Computed values

| Compound | Space group | Case | Functional | Remark | Result | measured |
|---|---|---|---|---|---|---|
| ZnRhSi2 | P4/nmm, No. 129 | +4.5% uniaxial strain along [010], other dimensions held | DFT (r2SCAN) | - | mean distance to the nearest neighbour 2.458 Å; shortest distance from Rh to its first shell of neighbours 2.396 Å; longest distance from Rh to its first shell of neighbours 2.758 Å | - |
| AgHgSI | Pmma | +0.8% biaxial strain in the (001) plane | DSH | - | calculated band gap 2.73 eV | - |
| Cs2Cu2Cd2Se3S | Cm, No. 8 | - | hybrid DFT (HSE06) | - | mean electron mass 0.28 electron masses | - |
| lithium aluminum diselenide | R3m, No. 160 | - | PBE0 | - | calculated smallest direct gap 2.391 eV | LiAlSe2 (Pna21): band gap 3.6 eV (powder, optical band gap) |
| UHg2 | P6/mmm, No. 191 | - | PET-OMat-S (machine-learned potential) | without LO-TO splitting | top optical phonon 112 cm⁻¹ | - |
| LuTe | P-6m2 | - | MACE-MPA-0 (machine-learned potential) | - | energy of formation -1.17 eV per atom | - |
| Sc5Cu4Al | P4/mmm, No. 123 | - | PET-OMat-S (machine-learned potential) | - | shear modulus (Hill average) 37.63 GPa; Young's modulus (Hill average) 98.16 GPa; elastic constant C11 115.5 GPa; elastic constant C12 64.31 GPa; elastic constant C13 71.84 GPa; elastic constant C33 105.1 GPa | - |
| C4H6N4O3S2 | P-1, No. 2 | -1.5% biaxial strain in the (100) plane, other dimensions held | r²SCAN+D4 | doubtful | mean electron mass 3.08 electron masses | - |
| BaPb3 | R-3m, No. 166 | +1.5% uniaxial strain along [0001] | DFT (r2SCAN) | doubtful | energy relative to the unstrained cell 1.247 meV/atom | - |
| PtSnMoSe6 | P3m1 | - | rev-vdW-DF2 | - | energy of formation -0.31 eV per atom | - |
| BaCaMnO4 | Fmm2, No. 42 | - | DFT (LDA) | - | largest spin moment on one atom 2.508 μB | - |
| TlPrCdSe3 | Cmcm, No. 63 | - | MACE-MPA-0 (machine-learned potential) | - | volume 31.2 Å³ per atom | - |
| Ru3Pt | Imm2, No. 44 | +4.5% shear strain between [100] and [010] | SevenNet-l3i5 (machine-learned potential) | - | energy relative to the unstrained cell 6.221 meV/atom; shear stress 3.057 GPa | - |
| CeZnIn | P63/mmc | - | SevenNet-l3i5 (machine-learned potential) | - | energy of formation -0.36 eV per atom | - |
| Ta5Pb2C3 | R-3m, No. 166 | - | SG4 | - | density of states within about 0.2 eV of the Fermi level 0.470 states/eV per atom | - |
| CaCdCu4O6 | Pmm2, No. 25 | +1% biaxial strain in the (001) plane, other dimensions held | DFT-PBEsol | - | reflectance at 589 nm 26.14 %; refractive index at 589 nm 1.859; extinction coefficient at 589 nm 1.376; refractive index at 193 nm 1.725; extinction coefficient at 193 nm 1.092 | - |
| MnFe2Al3 | Cmmm | - | PBEsol+SOC | - | density of states within about 0.2 eV of the Fermi level 0.885 states/eV per atom; largest spin moment on one atom 2.289 μB; largest orbital moment on one atom, in size 0.033 μB | - |
| Cr3S4 | R-3, No. 148 | at 8 GPa | DFT (r2SCAN) | - | volume 14.8 Å³ per atom | Cr3S4 (C2/m) at ambient pressure: volume 15.71 Å³/atom (diffraction) |
| ordered Ta0.2Nb0.8P | R-3m, No. 166 | at 6 GPa | DFT (r2SCAN) | - | volume 15.7 Å³ per atom | - |
| Cs2CuMnI5Cl | Fmm2, No. 42 | spins parallel | DFT (r2SCAN) | - | volume 38.7 Å³ per atom | - |
| Cd4Sn3S7 | Imm2, No. 44 | - | DFT (LDA) | - | volume 21.0 Å³ per atom | - |
| FePTe | P21/c, No. 14 | - | hybrid DFT (HSE06) | - | mean distance from the P site to its 4 nearest neighbours 2.303 Å | - |
| Ti5Mg2 | C2/m | +0.75% uniaxial strain along [010] | DFT (r2SCAN) | - | density of states within about 0.2 eV of the Fermi level 1.232 states/eV per atom; energy relative to the unstrained cell 0.077 meV/atom; uniaxial stress, positive in tension 0.412 GPa | - |
| SnSi7C3Ge5 | R3m, No. 160 | +1.5% shear strain between [1-100] and [11-20] | hybrid DFT (HSE06) | - | calculated band gap 0.00 eV | - |
| Lu3Se2S | Immm, No. 71 | on the lattice of Sc3Se2S | DFT (r2SCAN) | - | calculated band gap 0.00 eV | - |
| TaMnRu6 | P4/mmm, No. 123 | - | MACE-MPA-0 (machine-learned potential) | - | shear modulus (Hill average) 119.8 GPa; Young's modulus (Hill average) 311.7 GPa; elastic constant C11 439.7 GPa; elastic constant C12 140.0 GPa; elastic constant C13 207.1 GPa; elastic constant C33 363.1 GPa | - |
| MgHg3SeTe3 | R3m, No. 160 | - | B1WC | - | calculated smallest direct gap 0.451 eV | - |
| LiRhNiGa | F-43m, No. 216 | - | DFT-PBEsol | - | density of states within about 0.2 eV of the Fermi level 0.352 states/eV per atom; mean Fermi velocity 5.796 10⁵ m/s; shear modulus (Hill average) 70.06 GPa; Young's modulus (Hill average) 182.7 GPa; elastic constant C11 217.7 GPa; elastic constant C12 124.4 GPa | - |
| Hf10PdPt | C2/m, No. 12 | - | DFT-PBEsol | - | density of states within about 0.4 eV of the Fermi level 1.071 states/eV per atom | - |
| dititanium monoxide | P42/mnm, No. 136 | - | DFT (r2SCAN) | - | volume 12.2 Å³ per atom | - |
| RuCoPbO6 | P312, No. 149 | - | MACE-MPA-0 (machine-learned potential) | - | volume 12.8 Å³ per atom | - |
| Ni2Ag2Sn3 | Amm2, No. 38 | - | DFT (LDA) | doubtful: it includes the strain energy of another functional's geometry | energy of formation 0.06 eV per atom | - |